Computed values

Hf2Zr2CN(100) surface (space group Cmmm) (7.5 Å thick film) was studied in HSE06, where its theoretical band gap equals 0.00 eV. VFeSb(11-20) surface (space group P6_3/mmc) (6.5 Å thick film) was studied in r²SCAN (remark: doubtful), where its magnetic moment equals 0.92 μB per atom. A Zn_Ni center (next to 4 Al and 8 Ni) in ZrNi6Al (space group P4/mmm) (sublattice concentration 1/24) was studied in N12, where its density of states within about 0.4 eV of the Fermi level equals 0.384 states/eV per atom. Hf5Ru4Zn(101) surface (space group P4/mmm) (12.6 Å thick film) was studied in PBEsol, where its work function equals 3.93 eV. CaHgO2 (space group P6_3/mmc) was studied in r²SCAN, where its electron effective mass equals 0.59 electron masses. Within r²SCAN, YSi2TaO8 (space group I-4m2) (remark: doubtful: it includes the strain energy of another functional's geometry) is found to have a formation energy of -3.18 eV per atom. Within PBEsol, LaSF (space group Pnma) is found to have a theoretical widest gap near the Fermi level of 2.961 eV and a theoretical gap between filled and empty levels of 2.961 eV. When LaSF (P4/nmm) is measured, the band gap is 2.71 eV (powder, diffuse reflectance). HfNiGe (space group P6_3mc) was studied in LDA, where its density of states within about 0.2 eV of the Fermi level equals 0.245 states/eV per atom. Within vdW-DF-cx, Ba3Cu2O6 (space group I4/mmm) is found to have a theoretical band gap of 0.00 eV. Within r²SCAN+SOC, HfNbAg(100) surface (space group P4/nmm) (6.8 Å thick film) is found to have a work function of 3.66 eV. Within LDA, the (010) surface of InAl3P3As (space group Cm) (6.0 Å film) is found to have an ionization energy of 5.57 eV. Within r²SCAN, a neutral F_i center in W2V2S5Se3 (space group P3m1) (36-atom supercell) is found to have a density of states within about 0.4 eV of the Fermi level of 0.195 states/eV per atom, a spin polarisation near the Fermi level of -44.81 %, a net spin moment of the cell of 4.403 μB and a largest spin moment on one atom of 0.965 μB.